Task: estimate the DFT-HSE06 result for aluminum arsenate (I-4) (+3% biaxial strain in the (001) plane).
Answer: V/N 17.6 Å³ per atom
Experimentally, unstrained AlAsO4 (P3121) has a volume of 13.68 Å³/atom (diffraction).